Calculated properties

Q: What does M05-2X give for GaAl3PAs3 (space group Amm2) (-1.5% biaxial strain in the (001) plane)?
A: The calculated smallest direct gap is 4.100 eV.

Q: What does DFT-HSE06 give for Hg3Se4Te2Zn3 (space group Cm, No. 8) (at a pressure of 1 GPa)?
A: The calculated smallest direct gap is 0.822 eV.

Task: estimate the vdW-DF2 result for MgN2Sn (space group Cm, No. 8) (keeping the MgGeN2 lattice).
Answer: calculated smallest direct gap 0.870 eV
In the lab, unstrained MgN2Sn (alloy, Fm-3m) shows a band gap of 2.3 eV.

Q: What does r²SCAN+D3(BJ) give for ordered MgBr0.5I1.5 (space group Pm, No. 6) ([010] axis strained uniaxially by +3%)?
A: The calculated smallest direct gap is 4.131 eV.

Q: What does DFT-HSE06 give for Ba2LaO6Sb (space group Fm-3m, No. 225)?
A: The calculated smallest direct gap is 5.812 eV.

Task: estimate the DFT-PBEsol result for Na3S4Sb (space group I-43m, No. 217).
Answer: calculated smallest direct gap 1.810 eV

Q: What does DFT-PBEsol give for Cl2Ge2La2OS3 (space group Pm, No. 6)?
A: The calculated smallest direct gap is 1.182 eV.

Task: estimate the WC result for CN (space group Pnnm, No. 58) (-1.5% (010) biaxial strain).
Answer: calculated smallest direct gap 4.893 eV